First-principles data

Formula & Space group & Case & Theory & Atomic volume [Å3/atom] & experimental value \\
\hline
Au7Cu & C2/m, monoclinic & - & PBEsol & 16.7 & - \\
P4As & I4/mmm & - & PBE+rVV10L & 17.6 & - \\
SnCdZnO3 & Imm2, orthorhombic & - & PBE & 16.2 & - \\
Li2Ag2VO4 & Amm2, orthorhombic & - & PBE+U & 14.7 & - \\
La2FeAlO6 & R-3, rhombohedral & - & PET-OMat-S (machine-learned potential) & 11.5 & - \\
MgSnO2 & Imma, orthorhombic & ε_[010] = +0.5%, uniaxial & SevenNet-l3i5+D3(BJ) (machine-learned potential) & 16.7 & - \\
Ta2NbCo9 & P4/mmm, tetragonal & ε_[110] = -1.5%, uniaxial & PBE & 11.9 & - \\
MoSnS3Se & Pm, monoclinic & - & r2SCAN+rVV10 & 22.0 & - \\
ScSi2NbO8 & I-4m2, tetragonal & (110) in-plane biaxial strain of -1.2% & LAK & 10.4 & - \\
SnPb2S3 & Immm & +1.5% biaxial strain in the (001) plane & LAK & 28.0 & - \\
rock-salt niobium monocarbide & Fm-3m, cubic & - & LDA & 10.8 & volume 11.16 Å³/atom (diffraction) \\
aluminum arsenide & - & - & PET-OMat-S (machine-learned potential) & 23.6 & volume 22.67 Å³/atom (diffraction) \\
BST50 & P4/mmm, tetragonal & ε_[110] = -1.6%, uniaxial & PBEsol & 12.1 & - \\
Zr2Ti3N5 & R-3m & +1% uniaxial strain along [1-100] & PET-OMat-S (machine-learned potential) & 10.7 & - \\
Bi2GaInSe6 & P-6m2, hexagonal & - & PBEsol & 28.1 & - \\
wurtzite AlN & P63mc & -0.75% biaxial strain in the (0001) plane & PBEsol & 10.4 & unstrained AlN (P63mc): volume 10.43 Å³/atom (diffraction) \\
L11 NiCu & - & - & EAM (force field) & 11.3 & - \\
15R-zinc sulphide & - & relaxed from R3m polymorph 2 & PBEsol & 19.1 & volume 19.85 Å³/atom (15-layer polytype, diffraction) \\
HfZr2N3 & P-3m1, trigonal & - & PET-OMat-S (machine-learned potential) & 12.0 & - \\
BiFe2AlO6 & R3 & - & MACE-MPA-0 (machine-learned potential) & 11.5 & - \\
BaNi2GeSi & I4mm & - & LDA & 18.3 & - \\
Sn7Si5 & P3m1, trigonal & ε_[11-20] = +2.4%, uniaxial & GFN1-xTB (tight binding) & 28.6 & - \\
HfSn3O8 & Cmmm, orthorhombic & pressurized to 4.5 GPa & PBEsol & 10.7 & - \\
Hf2NbN3 & P-3m1 & - & SevenNet-l3i5 (machine-learned potential) & 11.5 & - \\
InPS4 & I-4, tetragonal & (001) in-plane biaxial strain of -1% & LDA & 22.3 & unstrained InPS4 (I-4): volume 23.87 Å³/atom (diffraction) \\
TaW & Amm2, orthorhombic & - & PBE & 17.1 & - \\
Ge4SSe2Te & Pm, monoclinic & (001) in-plane biaxial strain of -1% & rev-vdW-DF2 & 23.9 & - \\
EuAuIn4 & Cmcm & - & PBE+U & 26.2 & volume 24.70 Å³/atom (296 K, diffraction) \\
InGa3Al2N6 & Cm, monoclinic & (001) in-plane biaxial strain of -0.75% & PBE & 11.9 & - \\
In2Ga2SSe3 & P3m1 & - & PBE+D3(BJ) & 26.0 & - \\
SrSnS3 & Pnma, orthorhombic & ε_[100] = +1.5%, uniaxial & PBEsol & 22.3 & - \\
TiTaCo6 & P4/mmm, tetragonal & - & LDA & 11.0 & - \\